Task: estimate the r²SCAN result for the (010) surface of LiLa2TaO6 [P21/c].
Answer: surface energy γ 1.02 J/m2

Task: estimate the r2SCAN+rVV10 result for Ga2Mg2N4Sr [Cm, No. 8].
Answer: G-modulus 76 GPa and Young's modulus E 191 GPa

Task: estimate the HSE result for monoclinic As2Zn.
Answer: κ_ph at 300 K along the most thermally conductive direction, from the BTE at the HSE06 level 11.99 W/(m·K) and HSE06 gain in phonon thermal conductivity at 300 K on removing isotope scattering 1.0 %

Q: What does a photodiode's simulation (drift-diffusion, with HSE06's gap and AMSET on r2SCAN's bands) give for YAlSe3 [Pm]?
A: The photodiode 3 dB bandwidth is 1.06 GHz, the bandwidth × quantum efficiency is 1.06 GHz, the photodiode saturation current density is 76.3 A/cm² and the QE at 193 nm is 100 %.

Q: What does PBE0 give for AlO6Ta2 [P42/mnm, No. 136]?
A: The cell volume per atom is 10.7 Å3/atom.

In experiments on CuBr2 (C2/m), the ordered moment is 0.39 μB (for Cu, 1.8 K, neutron powder diffraction).
Task: estimate the r2SCAN+rVV10 result for CuBr2 [C2/m].
Answer: site magnetic moment (max.) 0.47 Bohr magnetons, net magnetization 0.00 T and E(lowest non-FM order) − E(FM) -27 meV per magnetic atom

Q: What does Boltzmann equation in r2SCAN, with As's mass set to 127.6 give for As2Gd3Te [C2/m, No. 12] (temperature: 300, mass of: As, mass: 127.6) (remark: without scattering by electrons or spins; metallic, and in good metals electrons carry most of the heat; the lattice part leaves out scattering by electrons, so may be too high)?
A: The κ_l,b (300 K, BTE, r2SCAN, mass substitution on one element) is 9.42 W/(m·K) and the r²SCAN Boltzmann transport lattice thermal conductivity κ_lat along c at 300 K with an artificial mass for one element is 10.64 W/(m·K).

Q: What does r²SCAN give for MgB2O4 [C2/c]?
A: The formation energy is -2.73 eV per atom.